{"compound": "hexagonal cesium magnesium bromide", "space_group": "P63/mmc, no. 194", "method": "PBEsol+D3(BJ)", "volume per atom [Å³ per atom]": 30}
{"compound": "tetragonal Sc4RhGa3", "space_group": "P4/mmm, no. 123", "method": "DFT (PBEsol)", "volume per atom [Å³ per atom]": 18}
{"compound": "Zr6FeSn2", "space_group": "P-62m", "method": "PET-OMat-S (machine-learned potential)", "volume per atom [Å³ per atom]": 21}
{"compound": "tetragonal Mg2HgZnS4", "space_group": "I-42m, no. 121", "method": "SOGGA", "volume per atom [Å³ per atom]": 22}
{"compound": "Na2AgBi3ZrS8", "space_group": "C2/m", "method": "MACE-MPA-0 (machine-learned potential)", "volume per atom [Å³ per atom]": 25}
{"compound": "monoclinic Sc4Ni6Sn3Ge", "space_group": "Pm, no. 6", "method": "MACE-MPA-0 (machine-learned potential)", "volume per atom [Å³ per atom]": 17}
{"compound": "rutile hafnia", "experimental value": "HfO2 (P21/c): volume = 11.53 Å³/atom (diffraction)", "method": "DFT (r2SCAN)", "volume per atom [Å³ per atom]": 12}
{"compound": "orthorhombic Pd8Zn2As", "space_group": "Immm, no. 71", "method": "DFT (PBEsol)", "volume per atom [Å³ per atom]": 15}
{"compound": "Pd5ZnBi", "space_group": "P4/mmm", "method": "DFT (r2SCAN)", "volume per atom [Å³ per atom]": 17}
{"compound": "Ba2Ag", "space_group": "P-3m1", "method": "r2SCAN+SOC", "volume per atom [Å³ per atom]": 53}
{"compound": "tetragonal Ga2PAs", "space_group": "P4/mmm, no. 123", "method": "DFT (r2SCAN)", "volume per atom [Å³ per atom]": 18}
{"compound": "tetragonal Fe6PdPt", "space_group": "P4/mmm, no. 123", "method": "MACE-MPA-0 (machine-learned potential)", "volume per atom [Å³ per atom]": 13}
{"compound": "orthorhombic SrPF", "space_group": "Cmcm, no. 63", "method": "r2SCAN+D3(BJ)", "volume per atom [Å³ per atom]": 19}
{"compound": "orthorhombic Co4ZrNbGe4", "space_group": "Cmmm, no. 65", "method": "PET-OMat-S (machine-learned potential)", "volume per atom [Å³ per atom]": 14}
{"compound": "orthorhombic CaSnZn2O4", "space_group": "Pmm2, no. 25", "method": "DFT (r2SCAN)", "volume per atom [Å³ per atom]": 16}
{"compound": "rhombohedral La8As5S3", "space_group": "R-3m, no. 166", "method": "MACE-MPA-0 (machine-learned potential)", "volume per atom [Å³ per atom]": 28}
{"compound": "monoclinic CdSnAsSb", "space_group": "Cm, no. 8", "method": "DFT (r2SCAN)", "volume per atom [Å³ per atom]": 32}
{"compound": "In3AlAs3P", "space_group": "P4/mmm", "method": "PET-OMat-S (machine-learned potential)", "volume per atom [Å³ per atom]": 22}
{"compound": "cubic Sr8N4O", "space_group": "F-43m, no. 216", "method": "vdW-DF-cx", "volume per atom [Å³ per atom]": 25}
{"compound": "orthorhombic Pd3Cu2Au3", "space_group": "Amm2, no. 38", "method": "EAM (force field)", "volume per atom [Å³ per atom]": 15}
{"compound": "monoclinic Bi3SbS2Se2Te2", "space_group": "Pm, no. 6", "method": "r2SCAN+D3(BJ)", "volume per atom [Å³ per atom]": 30}
{"compound": "tetragonal Ti2IrGe2", "space_group": "P4/mnc, no. 128", "method": "PET-MAD-S 1.6 (machine-learned potential)", "volume per atom [Å³ per atom]": 15}
{"compound": "orthorhombic HfTiNb2Ge2", "space_group": "Fmm2, no. 42", "method": "DFT (r2SCAN)", "volume per atom [Å³ per atom]": 18}
{"compound": "orthorhombic Eu2Mg4SiGe3", "space_group": "Amm2, no. 38", "method": "DFT (r2SCAN)", "volume per atom [Å³ per atom]": 22}